Simulation summary

r2SCAN+rVV10 predicts that monoclinic LaPS4 in No. 14 has a volume of 25.8 Å³ per atom.
DFT (r2SCAN) predicts that monoclinic Cu2HgSSe3Si in No. 8 has a formation energy of -0.39 eV per atom.
Experiment gives AsCrNi (P-62m) an ordered moment of 1.25 μB (powder, for Cr, neutron diffraction) and an ordered moment of 0.15 μB (powder, for Ni, neutron diffraction). DFT (r2SCAN) predicts that hexagonal AsCrNi in No. 189 has a site moments (Cr) of 3.19 μB and a site moments (Ni) of -0.18 μB.
r2SCAN+rVV10 predicts that monoclinic C12H12CdI2N2 in No. 15 has an electrons per atom (filled shells, C 2p) of 2.8, a band centre from the valence band top (filled shells, C 2p) of -5.11 eV, an electrons per atom (filled shells, I 5p) of 5.6 and a band centre from the valence band top (filled shells, I 5p) of -0.74 eV.
r2SCAN+U predicts that BaFeF5 in C2/c has a hole mass (at 3° from [10−1]) of 11 m_e and a hole mass (along b) of 14 m_e.
DFT (r2SCAN) gives Ag6Al in C2/m a states at the Fermi level per eV per atom of its element (Ag 4d) of 0.044 and a states at the Fermi level per eV per atom of its element (Al 3p) of 0.51.
DFT (r2SCAN) gives rhombohedral Au2Sr4Zn in No. 166 a colour CIELAB (L*) of 67, a colour CIELAB (a*) of 7, a colour CIELAB (b*) of -3 and a colour CIELAB (C*) of 7.
In experiments on H2Sr (P63/mmc), the bulk modulus is 42.4 GPa (extrapolated to zero pressure from above about 7 GPa, at room temperature, by x-ray diffraction under compression, on a powder). In experiments on H2Sr (orthorhombic, Pnma), the density is 3.26 g/cm³. DFT (r2SCAN) gives hexagonal H2Sr in No. 194 a shear modulus of 26.7 GPa, a Young's modulus of 65.8 GPa, a Poisson ratio of 0.23, a density of 3.58 g/cm³, a hydrostatic bulk modulus of 38.3 GPa and a universal anisotropy index of 0.64.
r2SCAN+rVV10 gives monoclinic C8H7KS2 in No. 14 an electron mass (at 15° from [101]) of 2.8 m_e, an electron mass (at 21° from [10−1]) of 7.6 m_e and an electron mass (along b) of 14 m_e.
DFT (r2SCAN) gives orthorhombic BaClCuO2 in No. 63 a nearest neighbours (Cu–O) of 1.82 Å, a nearest neighbours (Ba–O) of 2.73 Å and a nearest neighbours (Ba–Cl) of 3.18 Å.
DFT (r2SCAN) gives tetragonal Ni4P2V in No. 136 a states at the Fermi level per eV per atom of its element (V 3d) of 1.05, a states at the Fermi level per eV per atom of its element (Ni 3d) of 0.47 and a states at the Fermi level per eV per atom of its element (P 3p) of 0.20.
DFT (r2SCAN) predicts that monoclinic KP2S7Y in No. 14 has a mean Bader charge (K) of 0.86 e, a mean Bader charge (Y) of 2.06 e, a mean Bader charge (P) of 1.64 e and a mean Bader charge (S) of -0.89 e.
r2SCAN+rVV10 predicts that orthorhombic Br4Cs3I3Pb2 in No. 71 has an electrons per atom (filled shells, Cs 5p) of 6.0, a band centre from the valence band top (filled shells, Cs 5p) of -8.10 eV, an electrons per atom (filled shells, Pb 6s) of 2.0, a band centre from the valence band top (filled shells, Pb 6s) of -7.03 eV, an electrons per atom (filled shells, Pb 6p) of 1.5 and an electrons per atom (filled shells, I 5p) of 5.5.
DFT (r2SCAN) gives Mg14GaSn in Amm2 a nearest neighbours (Mg–Ga) of 3.07 Å, a nearest neighbours (Mg–Mg) of 3.09 Å and a nearest neighbours (Mg–Sn) of 3.09 Å.
r2SCAN+rVV10 predicts that BiScSe in P4/nmm has a shear modulus of 35.1 GPa, a Young's modulus of 87.0 GPa, a Poisson ratio of 0.24, a density of 7.31 g/cm³, a hydrostatic bulk modulus of 54.6 GPa and a universal anisotropy index of 0.80.
DFT (r2SCAN) gives tetragonal Ag4La5Rh in No. 123 an electrons per atom (filled shells, Ag 4d) of 9.7 and a band centre from the Fermi level (filled shells, Ag 4d) of -5.10 eV.
r2SCAN+U predicts that Ni3Cr2Ti(PO4)6 in R3 has a volume of 11.6 Å³ per atom.
DFT (r2SCAN) predicts that rhombohedral BiLuO3 in No. 161 has an electron effective mass of 0.77 electron masses.
DFT (r2SCAN) gives orthorhombic LaNi5Sn2 in No. 71 a volume of 16.6 Å³ per atom.
DFT (r2SCAN) predicts that MoNiRh in Imm2 has an interband ε2 (0.5 eV) of 48, an interband ε2 (0.75 eV) of 58, an interband ε2 (1 eV) of 50, an interband ε2 (1.25 eV) of 43, an interband ε2 (1.5 eV) of 45 and an interband ε2 (2 eV) of 38.
DFT (r2SCAN) gives orthorhombic PSc3Se2 in No. 71 a volume of 19.9 Å³ per atom.
DFT (r2SCAN) gives tetragonal AuGe4Pd3Y2 in No. 115 a mean Bader basin volume (Y) of 16.2 Å³, a mean Bader basin volume (Pd) of 20.4 Å³, a mean Bader basin volume (Au) of 22.2 Å³ and a mean Bader basin volume (Ge) of 17.6 Å³.
r2SCAN+U shifted to the HSE06 gap predicts that monoclinic BiFeO3 in No. 15 has an onset of direct absorption at 1 per μm of 3.49 eV, a computed onset above band gap of 0.13 eV, an onset of direct absorption at 10 per μm of 3.66 eV, a direct absorption at 589 nm of 0.00 per μm and an efficiency of an ideal solar cell 0.5 μm thick by direct absorption of 1.3 %.
DFT (r2SCAN) gives monoclinic CsF5LaNa in No. 15 an energy above hull of 109 meV/atom, a cohesive energy of 4.88 eV/atom and a density of 3.50 g/cm³.
r2SCAN+rVV10 gives hexagonal HgRbSb in No. 194 an electrons per atom (filled shells, Sb 5p) of 4.4 and a band centre from the Fermi level (filled shells, Sb 5p) of -1.86 eV.
r2SCAN+rVV10 gives C13H8Co2MoO7 in P-1 an electron density of states mass of 17 m_e, an effective density of conduction states at 300 K of 1.8e+21 per cm³, a distance to the next conduction band of 0.25 eV, a hole density of states mass of 17 m_e, an effective density of valence states at 300 K of 1.7e+21 per cm³ and a distance to the next valence band of 0.11 eV.
DFT (r2SCAN) gives CoCuP in P4/nmm a states at the Fermi level of 0.63 per eV per atom.
DFT (r2SCAN) gives Cu3GaCr8Se16 in R3m a states at the Fermi level per eV per atom of its element (Cu 3d) of 0.42, a states at the Fermi level per eV per atom of its element (Ga 4s) of 0.005, a states at the Fermi level per eV per atom of its element (Ga 4p) of 0.019, a states at the Fermi level per eV per atom of its element (Cr 3d) of 0.19 and a states at the Fermi level per eV per atom of its element (Se 4p) of 0.35.
DFT (r2SCAN) gives tetragonal In2Pd5Sn in No. 139 a width of hyperbolic range of 0.00 eV and a mean interband ε2 from 800 to 2500 nm of 24.
DFT (r2SCAN) gives tetragonal F5H4Na in No. 88 an electron density of states mass of 0.62 m_e, an effective density of conduction states at 300 K of 1.2e+19 per cm³, a distance to the next conduction band of 3.90 eV, a hole mass of 11 m_e, a hole density of states mass of 27 m_e and an effective density of valence states at 300 K of 3.4e+21 per cm³.
DFT (r2SCAN) predicts that hexagonal Al12CaO19 in No. 194 has a gap slope with pressure of 27.6 meV/GPa, a computed gap slope with log volume of -5.96 eV, a computed least direct gap slope with log volume of -5.96 eV and a hydrostatic bulk modulus of 216 GPa.
r2SCAN+rVV10 predicts that cubic N4OSr8 in No. 216 has a field gradient Vzz (O) of 0.00 ×10²¹ V/m², a field gradient Vzz (N) of -1.17 ×10²¹ V/m², a field gradient's asymmetry (N) of 0.00, a quadrupole coupling size (N) of 0.579 MHz and a highest NQR line (N) of 0.434 MHz.